Compound, Space group, measured, Functional, K_0 [GPa]
tetragonal yttrium oxytelluride, "I4/mmm, tetragonal", -, r²SCAN+rVV10, 89
hexagonal ordered InSe0.75S0.25, "P63/mmc, hexagonal", -, r²SCAN+rVV10, 28
rhombohedral GaSnO2, "R-3m, rhombohedral", -, r²SCAN, 147
Zr2Ni6Si, C2/m, -, r²SCAN, 199
trigonal SbTe, "P-3m1, trigonal", -, r²SCAN+rVV10, 33
tetragonal NiTiTeO6, "P42nm, tetragonal", -, r²SCAN+U, 198
rhombohedral Ca3Pd7B2, "R-3m, rhombohedral", -, r²SCAN, 113
arsenopyrite (iron arsenic sulfide), -, "bulk modulus 123 GPa (powder, synchrotron X-ray diffraction in a diamond anvil cell to 28.2 GPa)", r²SCAN, 152
rhombohedral PtIrTe3, "R-3m, rhombohedral", -, r²SCAN+rVV10, 66
trigonal PrAlTeO6, "P-31c, trigonal", -, r²SCAN, 156
monoclinic Sc6SbSe5, "C2/m, monoclinic", -, r²SCAN, 83
tetragonal Ni4AuAl3, "P4/mmm, tetragonal", -, r²SCAN, 180
cubic RhPtBeZn, "F-43m, cubic", -, r²SCAN, 215
LaNbO4, P21/c, LaNbO4 (C2/c): bulk modulus 111 GPa, r²SCAN, 91
Ti3Ru2, P4/mmm, -, r²SCAN, 191
orthorhombic Rb2PbO3, "Cmc21, orthorhombic", -, r²SCAN+rVV10, 47
WCl2, Cmce, -, r²SCAN, 8
tetragonal Dy2Mn3Si5, "P4/mnc, tetragonal", -, r²SCAN, 108
tetragonal Lu2Cu2Ag, "P4/mbm, tetragonal", -, r²SCAN, 86
HfTi5N4, C2/m, -, r²SCAN, 216
cubic Fe7Co24Pd, "Pm-3m, cubic", -, r²SCAN, 196
tetragonal Rb2K2OI2, "I4/mmm, tetragonal", -, r²SCAN+rVV10, 17
monoclinic AuGeI5, "C2/c, monoclinic", -, r²SCAN+rVV10, 10
Cu2Zn, P-3m1, -, r²SCAN, 140
orthorhombic Sr2PdGe3, "Fmmm, orthorhombic", -, r²SCAN, 60
LaZr2N2, Immm, -, r²SCAN, 123
cubic BaTh31, "Pm-3m, cubic", -, PBEsol, 58
TiIr2, I41/amd, -, r²SCAN, 286
tetragonal NaLiS, "P4/nmm, tetragonal", -, r²SCAN, 38
Hf3ZrO, R-3, -, r²SCAN, 141
tetragonal Mn3Ga4, "P4/mmm, tetragonal", -, r²SCAN, 80
Nb3Be2B2, Immm, -, r²SCAN, 228